Simulation summary

We ran Boltzmann equation in r2SCAN on ZnIn2SnO6 (Ibca) (temperature: 300) and found that its mean lattice thermal conductivity in r2SCAN at 300 K is 5.38 W/(m K), its lattice thermal conductivity in its worst direction at 300 K by the Boltzmann equation in r2SCAN is 5.34 W/(m K), its ratio of the best direction's lattice thermal conductivity to the worst's at 300 K by the Boltzmann equation in r2SCAN is 1.02, its mean width of the phonons, as a share of their frequency, at 300 K by the Boltzmann equation in r2SCAN is 2.87 % and its share of the lattice thermal conductivity that is tunnelling between modes at 300 K by the Boltzmann equation in r2SCAN is 14.47 %.
When monoclinic Cd3Te2S (Cc, no. 9) (temperature: 300) is calculated with Boltzmann equation in r2SCAN, the mean lattice thermal conductivity in r2SCAN at 300 K is 3.58 W/(m K), the lattice thermal conductivity in its worst direction at 300 K by the Boltzmann equation in r2SCAN is 3.33 W/(m K), the ratio of the best direction's lattice thermal conductivity to the worst's at 300 K by the Boltzmann equation in r2SCAN is 1.17, the mean width of the phonons, as a share of their frequency, at 300 K by the Boltzmann equation in r2SCAN is 2.03 % and the share of the lattice thermal conductivity that is tunnelling between modes at 300 K by the Boltzmann equation in r2SCAN is 2.91 %.
When triclinic SrPbGeO5 (P-1, no. 2) (temperature: 300) is calculated with Boltzmann equation in r2SCAN, the mean lattice thermal conductivity in r2SCAN at 300 K is 1.67 W/(m K), the lattice thermal conductivity in its worst direction at 300 K by the Boltzmann equation in r2SCAN is 1.34 W/(m K), the ratio of the best direction's lattice thermal conductivity to the worst's at 300 K by the Boltzmann equation in r2SCAN is 1.44, the mean width of the phonons, as a share of their frequency, in r2SCAN at 300 K is 4.9 % and the share of the lattice thermal conductivity that is tunnelling between modes at 300 K by the Boltzmann equation in r2SCAN is 22.00 %.
When CuMg2GaS4 (Pmn21) (temperature: 300) is calculated with Boltzmann equation in r2SCAN, the mean lattice thermal conductivity in r2SCAN at 300 K is 5.4 W/(m K), the lattice thermal conductivity in its worst direction at 300 K by the Boltzmann equation in r2SCAN is 4.82 W/(m K), the ratio of the best direction's lattice thermal conductivity to the worst's at 300 K by the Boltzmann equation in r2SCAN is 1.21, the mean width of the phonons, as a share of their frequency, at 300 K by the Boltzmann equation in r2SCAN is 2.25 % and the share of the lattice thermal conductivity that is tunnelling between modes at 300 K by the Boltzmann equation in r2SCAN is 3.76 %.
When cubic Co4MnS8 (F-43m, no. 216) (temperature: 300) is calculated with Boltzmann equation in r2SCAN (remark: without scattering by electrons or spins; metallic, and in good metals electrons carry most of the heat; the lattice part leaves out scattering by electrons, so may be too high), the mean lattice thermal conductivity in r2SCAN at 300 K is 13.56 W/(m K), the lattice thermal conductivity in its worst direction at 300 K by the Boltzmann equation in r2SCAN is 13.56 W/(m K) and the ratio of the best direction's lattice thermal conductivity to the worst's at 300 K by the Boltzmann equation in r2SCAN is 1.00.
When Y2GeO5 (C2/c) (temperature: 300) is calculated with Boltzmann equation in r2SCAN, the mean lattice thermal conductivity in r2SCAN at 300 K is 3.04 W/(m K), the lattice thermal conductivity in its worst direction at 300 K by the Boltzmann equation in r2SCAN is 2.86 W/(m K), the ratio of the best direction's lattice thermal conductivity to the worst's at 300 K by the Boltzmann equation in r2SCAN is 1.09, the mean width of the phonons, as a share of their frequency, at 300 K by the Boltzmann equation in r2SCAN is 2.22 % and the share of the lattice thermal conductivity that is tunnelling between modes at 300 K by the Boltzmann equation in r2SCAN is 18.00 %.
When normal spinel MgAl2O4 (temperature: 300) is calculated with Boltzmann equation in r2SCAN, the mean lattice thermal conductivity in r2SCAN at 300 K is 35.79 W/(m K), the lattice thermal conductivity in its worst direction at 300 K by the Boltzmann equation in r2SCAN is 35.79 W/(m K), the ratio of the best direction's lattice thermal conductivity to the worst's at 300 K by the Boltzmann equation in r2SCAN is 1.00, the mean width of the phonons, as a share of their frequency, at 300 K by the Boltzmann equation in r2SCAN is 0.77 % and the share of the lattice thermal conductivity that is tunnelling between modes at 300 K by the Boltzmann equation in r2SCAN is 3.38 %. In experiments on MgAl2O4 (Fd-3m), the thermal conductivity is 14.6 W/(m K) (spinel, 298 K).
When Ba2SrTeO6 (C2/m) (temperature: 300) is calculated with Boltzmann equation in r2SCAN, the mean lattice thermal conductivity in r2SCAN at 300 K is 0.991 W/(m K), the lattice thermal conductivity in its worst direction at 300 K by the Boltzmann equation in r2SCAN is 0.98 W/(m K), the ratio of the best direction's lattice thermal conductivity to the worst's at 300 K by the Boltzmann equation in r2SCAN is 1.03, the mean width of the phonons, as a share of their frequency, at 300 K by the Boltzmann equation in r2SCAN is 6.51 % and the share of the lattice thermal conductivity that is tunnelling between modes at 300 K by the Boltzmann equation in r2SCAN is 30.33 %.
When rhombohedral NaGd4S5 (R-3m, no. 166) (temperature: 300) is calculated with Boltzmann equation in r2SCAN (remark: without scattering by electrons or spins; metallic, and in good metals electrons carry most of the heat; the lattice part leaves out scattering by electrons, so may be too high), the mean lattice thermal conductivity in r2SCAN at 300 K is 7.02 W/(m K), the lattice thermal conductivity in its worst direction at 300 K by the Boltzmann equation in r2SCAN is 3.00 W/(m K) and the ratio of the best direction's lattice thermal conductivity to the worst's at 300 K by the Boltzmann equation in r2SCAN is 3.02.
We ran Boltzmann equation in r2SCAN on Nd3GaTe2 (C2/m) (temperature: 300) (remark: without scattering by electrons; metallic, and in good metals electrons carry most of the heat; the lattice part leaves out scattering by electrons, so may be too high) and found that its mean lattice thermal conductivity in r2SCAN at 300 K is 10.0 W/(m K), its lattice thermal conductivity in its worst direction at 300 K by the Boltzmann equation in r2SCAN is 9.26 W/(m K) and its ratio of the best direction's lattice thermal conductivity to the worst's at 300 K by the Boltzmann equation in r2SCAN is 1.18.
When cubic Ti(CO3)2 (Pa-3, no. 205) (temperature: 300) is calculated with Boltzmann equation in r2SCAN, the mean lattice thermal conductivity in r2SCAN at 300 K is 1.38 W/(m K), the lattice thermal conductivity in its worst direction at 300 K by the Boltzmann equation in r2SCAN is 1.38 W/(m K), the ratio of the best direction's lattice thermal conductivity to the worst's at 300 K by the Boltzmann equation in r2SCAN is 1.00, the mean width of the phonons, as a share of their frequency, at 300 K by the Boltzmann equation in r2SCAN is 6.40 % and the share of the lattice thermal conductivity that is tunnelling between modes at 300 K by the Boltzmann equation in r2SCAN is 45.29 %.
When spinel ZnGa2O4 (Fd-3m, no. 227) (temperature: 300) is calculated with Boltzmann equation in r2SCAN, the mean lattice thermal conductivity in r2SCAN at 300 K is 23.68 W/(m K), the lattice thermal conductivity in its worst direction at 300 K by the Boltzmann equation in r2SCAN is 23.68 W/(m K), the ratio of the best direction's lattice thermal conductivity to the worst's at 300 K by the Boltzmann equation in r2SCAN is 1.00, the mean width of the phonons, as a share of their frequency, at 300 K by the Boltzmann equation in r2SCAN is 1.54 % and the share of the lattice thermal conductivity that is tunnelling between modes at 300 K by the Boltzmann equation in r2SCAN is 3.32 %. In the lab, it shows a thermal conductivity of 22.1 W/(m K) (single crystal, 295 K, laser flash diffusivity).
When triclinic CaSnGeO5 (P-1, no. 2) (temperature: 300) is calculated with Boltzmann equation in r2SCAN, the mean lattice thermal conductivity in r2SCAN at 300 K is 3.15 W/(m K), the lattice thermal conductivity in its worst direction at 300 K by the Boltzmann equation in r2SCAN is 2.47 W/(m K), the ratio of the best direction's lattice thermal conductivity to the worst's at 300 K by the Boltzmann equation in r2SCAN is 1.49, the mean width of the phonons, as a share of their frequency, at 300 K by the Boltzmann equation in r2SCAN is 3.42 % and the share of the lattice thermal conductivity that is tunnelling between modes at 300 K by the Boltzmann equation in r2SCAN is 16.05 %.
We ran Boltzmann equation in r2SCAN on orthorhombic CdAl4As4S (Imm2, no. 44) (temperature: 300) and found that its mean lattice thermal conductivity in r2SCAN at 300 K is 14.62 W/(m K), its lattice thermal conductivity in its worst direction at 300 K by the Boltzmann equation in r2SCAN is 9.88 W/(m K), its ratio of the best direction's lattice thermal conductivity to the worst's at 300 K by the Boltzmann equation in r2SCAN is 2.02, its mean width of the phonons, as a share of their frequency, at 300 K by the Boltzmann equation in r2SCAN is 0.56 % and its share of the lattice thermal conductivity that is tunnelling between modes at 300 K by the Boltzmann equation in r2SCAN is 0.58 %.
When rhombohedral La3YO6 (R-3, no. 148) (temperature: 300) is calculated with Boltzmann equation in r2SCAN, the mean lattice thermal conductivity in r2SCAN at 300 K is 7.22 W/(m K), the lattice thermal conductivity in its worst direction at 300 K by the Boltzmann equation in r2SCAN is 6.52 W/(m K), the ratio of the best direction's lattice thermal conductivity to the worst's at 300 K by the Boltzmann equation in r2SCAN is 1.16, the mean width of the phonons, as a share of their frequency, at 300 K by the Boltzmann equation in r2SCAN is 2.18 % and the share of the lattice thermal conductivity that is tunnelling between modes at 300 K by the Boltzmann equation in r2SCAN is 5.88 %.
When beta-Lu2Si2O7 (temperature: 300) is calculated with Boltzmann equation in r2SCAN, the mean lattice thermal conductivity in r2SCAN at 300 K is 9.24 W/(m K), the lattice thermal conductivity in its worst direction at 300 K by the Boltzmann equation in r2SCAN is 7.26 W/(m K), the ratio of the best direction's lattice thermal conductivity to the worst's at 300 K by the Boltzmann equation in r2SCAN is 1.56, the mean width of the phonons, as a share of their frequency, at 300 K by the Boltzmann equation in r2SCAN is 1.65 % and the share of the lattice thermal conductivity that is tunnelling between modes at 300 K by the Boltzmann equation in r2SCAN is 2.43 %. When it is measured, the thermal conductivity is 8.7 W/(m K) (polycrystal, 295 K, steady-state thermoreflectance).